C12: theory against experiment

### trigonal Se (P3221)
| source | value | notes |
|---|---|---|
| DFT (PBEsol) | 10.42 GPa | calculated |
| DFT (LDA) | 15.03 GPa | calculated |
| DFT (r2SCAN) | 5.39 GPa | calculated |
| rev-vdW-DF2 | 8.8 GPa | calculated |
| AM05 | 5.63 GPa | calculated |
| expt. | 7.1 GPa | hexagonal, single crystal, 300 K |
| expt. | 6.6 GPa | single crystal |
| expt. | 7.3 GPa | trigonal, single crystal, 298 K |

### α-quartz GeO2
| source | value | notes |
|---|---|---|
| DFT (PBE) | 20.56 GPa | calculated |
| rigid-ion Morse (force field) | -11.46 GPa | calculated |
| DFT (r2SCAN) | 23.8 GPa | calculated |
| PET-MAD-S 1.6 (machine-learned potential) | 22.44 GPa | calculated |
| DFT (PBEsol) | 22.03 GPa | calculated |
| expt. | 25.1 GPa | single crystal, Brillouin scattering |
| expt. | 22 GPa | single crystal, Brillouin scattering |

### wurtzite BeO (P63mc)
| source | value | notes |
|---|---|---|
| PBE0 | 128 GPa | calculated |
| DFT (LDA) | 135 GPa | calculated |
| revTPSS | 118 GPa | calculated |
| hybrid DFT (HSE06) | 128 GPa | calculated |
| DFT (PBE) | 117 GPa | calculated |
| expt. | 127 GPa | bromellite |

### matlockite-type BaBrF (P4/nmm)
| source | value | notes |
|---|---|---|
| PET-OMAD-S (machine-learned potential) | 25.67 GPa | calculated |
| DFT (PBEsol) | 26.52 GPa | calculated |
| r2SCAN+rVV10 | 27.9 GPa | calculated |
| expt. | 25 GPa | sound velocities |

### B2 MgAg (Pm-3m)
| source | value | notes |
|---|---|---|
| DFT (r2SCAN) | 61.67 GPa | calculated |
| DFT (PBE) | 55.89 GPa | calculated |
| DFT (PBEsol) | 64.3 GPa | calculated |
| hybrid DFT (HSE06) | 54.9 GPa | calculated |
| DFT (LDA) | 73.3 GPa | calculated |
| expt. | 57.65 GPa | beta', single crystal, 200 K |
| expt. | 56 GPa | B2, single crystal, 298 K |
| expt. | 56.35 GPa | single crystal, 300 K, ultrasonic pulse-echo |

### TbB6 (Pm-3m)
| source | value | notes |
|---|---|---|
| DFT (r2SCAN) | 29.6 GPa | calculated |
| expt. | 55 GPa | single crystal, 200 K, ultrasonic |

### stishovite (SiO2) (P42/mnm)
| source | value | notes |
|---|---|---|
| DFT (r2SCAN) | 202.8 GPa | calculated |
| DFT (LDA) | 225.9 GPa | calculated |
| CHGNet 0.3.0 (machine-learned potential) | 145.2 GPa | calculated |
| DFT (PBEsol) | 200.2 GPa | calculated |
| DFT (PBE) | 164.4 GPa | calculated |
| expt. | 211 GPa | stishovite (rutile structure), 298 K |

### LiYF4 (I41/a)
| source | value | notes |
|---|---|---|
| PBE0 | 54.1 GPa | calculated |
| hybrid DFT (HSE06) | 53.9 GPa | calculated |
| BLYP | 47 GPa | calculated |
| DFT (LDA) | 65.7 GPa | calculated |
| DFT (PBEsol) | 54.5 GPa | calculated |
| expt. | 60.9 GPa | ultrasonic |

### L12 FeNi3 (Pm-3m)
| source | value | notes |
|---|---|---|
| PBE0 | 149 GPa | calculated |
| DFT (r2SCAN) | 167.3 GPa | calculated |
| DFT (LDA) | 202 GPa | calculated |
| revPBE | 143 GPa | calculated |
| hybrid DFT (HSE06) | 134.3 GPa | calculated |
| expt. | 153.8 GPa | rectangular parallelepiped resonance |
| expt. | 148 GPa | 298 K |

### fluorite-type SrCl2 (Fm-3m)
| source | value | notes |
|---|---|---|
| DFT (r2SCAN) | 19.5 GPa | calculated |
| DFT (LDA) | 25.35 GPa | calculated |
| DFT (PBE) | 17.11 GPa | calculated |
| hybrid DFT (HSE06) | 18.1 GPa | calculated |
| r2SCAN+D3 | 20.6 GPa | calculated |
| expt. | 16.4 GPa | 195 K, ultrasonic pulse echo |
| expt. | 16 GPa | fluorite, single crystal, 300 K, ultrasonic |
| expt. | 17.3 GPa | 195 K, ultrasonic pulse echo |

### alpha-quartz SiO2
| source | value | notes |
|---|---|---|
| DFT (r2SCAN) | 8.73 GPa | calculated |
| BKS (force field) | 9.09 GPa | calculated |
| DFT (PBE) | -1.36 GPa | calculated |
| DFT (PBEsol) | 2.89 GPa | calculated |
| rigid-ion Morse (force field) | 8.78 GPa | calculated |
| expt. | 7.1 GPa | α-quartz, 300 K, constant electric field, adiabatic |
| expt. | 6.98 GPa | α-quartz, single crystal |
| expt. | 7 GPa | quartz, single crystal, 293 K |

### low cristobalite (SiO2)
| source | value | notes |
|---|---|---|
| PET-OMAD-S (machine-learned potential) | 2.48 GPa | calculated |
| DFT (PBEsol) | 3.11 GPa | calculated |
| expt. | 3.8 GPa | single crystal, Brillouin scattering |

### Al (Fm-3m)
| source | value | notes |
|---|---|---|
| vdW-DF-C09 | 60.65 GPa | calculated |
| DFT (LDA) | 64.66 GPa | calculated |
| DFT (PBEsol) | 63.49 GPa | calculated |
| DFT (r2SCAN) | 67.13 GPa | calculated |
| DFT (PBE) | 60.46 GPa | calculated |
| expt. | 60.7 GPa | 300 K |
| expt. | 61.3 GPa | fcc |
| expt. | 62.2 GPa | fcc, single crystal, 298 K |
| expt. | 60.41 GPa | single crystal, 300 K |

### fluorite CdF2 (Fm-3m)
| source | value | notes |
|---|---|---|
| DFT (PBEsol) | 73.4 GPa | calculated |
| PBE0 | 65.9 GPa | calculated |
| DFT (LDA) | 88.75 GPa | calculated |
| hybrid DFT (HSE06) | 64.7 GPa | calculated |
| DFT (PBE) | 59.1 GPa | calculated |
| expt. | 67 GPa | cubic |
| expt. | 66.74 GPa | fluorite, single crystal, 300 K, ultrasonic |

### auricupride (Cu3Au)
| source | value | notes |
|---|---|---|
| DFT (r2SCAN) | 140.7 GPa | calculated |
| DFT (PBEsol) | 148 GPa | calculated |
| OFR2 | 144 GPa | calculated |
| DFT (PBE) | 122.5 GPa | calculated |
| DFT (LDA) | 168 GPa | calculated |
| expt. | 138.3 GPa | single crystal |
| expt. | 135 GPa | L1_2, single crystal, 298 K |

### B2 TiNi
| source | value | notes |
|---|---|---|
| DFT (r2SCAN) | 160 GPa | calculated |
| DFT (LDA) | 186 GPa | calculated |
| DFT (PBEsol) | 165.5 GPa | calculated |
| DFT (PBE) | 151 GPa | calculated |
| rVV10 | 153 GPa | calculated |
| expt. | 150 GPa | B2 |